Simulation summary

[PBEsol] BaSrHfZrO6 [P4/nmm]: mean electron effective mass = 0.47 electron masses
[PBEsol] Mo2ReS5Se, two-dimensional (2D) nanosheet, uniaxial strain of -1% parallel to the shortest primitive vector: transverse strain in the plane = 0.182 %
[r2SCAN] ordered Al0.5Ga0.5Sb [P4/mmm]: formation energy = 0.05 eV per atom
[PBEsol] CoFe [P-6m2], +4.5% shear deformation between [0001] and [11-20] (remark: not the ground state): net magnetic moment = 2.04 μB per atom [measured: unstrained CoFe (phase not stated): saturation moment per atom 2.4 μB (293 K)]
[r2SCAN] lanthanum hexaboride (LaB6) [Pm-3m], -1% (111) biaxial strain: volume = 10.1 Å³ per atom [measured: unstrained LaB6 (Pm-3m): volume 10.26 Å³/atom (diffraction)]
[vdW-DF-cx] Zr2CN [P4/mmm]: computed band gap = 0.00 eV
[PBEsol] Nb3VSe6 [P6_322], +2.25% [1-100] uniaxial strain, lateral dimensions fixed: net magnetic moment = 0.20 μB per atom
[r2SCAN] InAlGa2O6 [Cm], +2.4% uniaxial strain along [100]: volume = 10.8 Å³ per atom
[PET-OMAD-S (machine-learned potential)] C40 VSi2 [P6222]: volume = 12.4 Å³ per atom [measured: volume 12.82 Å³/atom (diffraction)]
[PBEsol] Hg5S4Se [I-4m2]: shear modulus (Hill average) = 15.21 GPa, Young's modulus (Hill average) = 41.98 GPa, elastic constant C11 = 85.26 GPa, elastic constant C12 = 37.09 GPa, elastic constant C13 = 52.69 GPa, elastic constant C33 = 68.16 GPa
[PBE] Cr6Co7Ga16 [Fm-3m]: lattice constant a = 11.70 Å
[GW (G0W0 from PBE)] ordered W0.5Mo0.5STe [P3m1]: computed band gap = 0.75 eV
[GFN1-xTB (tight binding)] ordered Ge0.25Si0.75 [P3m1], under uniaxial strain of +1.6% in the [0001] direction (remark: without LO-TO splitting): highest zone-center phonon frequency = 440 cm⁻¹ [measured: Ge0.25Si0.75 (diamond-type random alloy, Fd-3m): highest zone-centre phonon 502 cm⁻¹ (film, 300 K, Raman scattering)]
[rigid-ion Morse (force field)] Ba2ZrTiO6 [P4/mmm], -1% uniaxial strain along [001]: volume = 13.8 Å³ per atom
[r2SCAN] aluminum nitride (AlN), two-dimensional (2D) nanosheet (remark: doubtful): lowest optical phonon at the zone centre (negative if imaginary) = 443.7 cm⁻¹
[PBE] ordered CsCl0.5Br0.5 [P4mm], -1% (001) biaxial strain (remark: doubtful): hole mass (harmonic mean over directions) = 1.838 m_e
[GW (G0W0 from PBE)] ordered MoSe0.5Te1.5 [P3m1]: computed band gap = 0.81 eV
[B3LYP] ordered Ge0.5Si0.5O2 [P2_1], (001) plane strained biaxially by +1.5%, remaining dimensions unchanged: computed band gap = 6.05 eV
[PBEsol] ordered Cd0.75Zn0.25Se [Pm]: computed smallest direct gap = 0.588 eV
[PBEsol] calcite-type InBO3 [R-3c]: computed band gap = 2.85 eV [measured: band gap 5.4 eV (powder)]
[MACE-MPA-0 (machine-learned potential)] ordered GeS1.75Se0.25 [R3m]: volume = 20.3 Å³ per atom
[PBEsol] Au3In4Sn2 [P-3m1]: volume = 23.8 Å³ per atom
[PBE] ordered CdSe0.5S0.5 [Pmn2_1], +0.5% (001) biaxial strain (remark: doubtful): static dielectric constant = 11.6
[MACE-MPA-0 (machine-learned potential)] Ca4AsBiO [I4mm]: volume = 25.5 Å³ per atom